B33 ZrNi (Cmcm) (at 5 GPa) was studied in PW91, where its volume equals 16.3 Å³ per atom. Measurements on ZrNi (Cmcm) at ambient pressure find a volume of 16.65 Å³/atom (diffraction).
Ba2LaNbO6 (Amm2) was studied in PBE, where its volume equals 18.4 Å³ per atom. When Ba2LaNbO6 (C2/m) is measured, the volume is 16.10 Å³/atom (diffraction).
CaTiMoO6 (P312) (-1% uniaxial strain along [0001]) was studied in PBE, where its volume equals 12.9 Å³ per atom.
Cr (Im-3m) was studied in PBE, where its volume equals 11.6 Å³ per atom. In the lab, it shows a volume of 11.99 Å³/atom (diffraction).
Within PBEsol, In₃P₂As (I4̄m2, #119) (ε_biax = -1.6% in the (100) plane) is found to have a volume of 25.8 Å³ per atom.
Within PBE, CdInAlO₄ (R3m, #160) (at 15 GPa) is found to have a volume of 11.7 Å³ per atom.
δ2-MoN was studied in PBE, where its volume equals 10.0 Å³ per atom. In the lab, MoN (P63mc) shows a volume of 10.01 Å³/atom (diffraction).
anatase TiO₂ (at 12 GPa) was studied in GFN1-xTB (tight binding), where its volume equals 9.3 Å³ per atom. Experimentally, TiO2 (I41/amd) at ambient pressure has a volume of 11.37 Å³/atom (298 K, diffraction).